Computed values

With LDA, we obtain for Pb substituting for In in Mg2In3GaO8 in R-3m (1 in 12) a calculated widest band gap in the vicinity of the Fermi level of 1.347 eV and a calculated E_LUMO − E_HOMO of 0.000 eV.

With HSE06, we obtain for TaNbMo12 in R-3 (remark: doubtful: it includes the strain energy of another functional's geometry) an energy of mixing ΔE_mix (reference states: NbMo6 and TaMo6, both in space group R-3) of -0.495 meV atom⁻¹.

With r2SCAN, we obtain for Mg2YSc3Pd6 in I4mm a calculated energy band gap of 0.00 eV.

Calculations on VMn2Ga in #225 with PBEsol (remark: doubtful) yield an atomic volume of 11.8 Å³/atom. Experimentally, VMn2Ga (Fm-3m) has a volume of 14.15 Å³/atom (diffraction).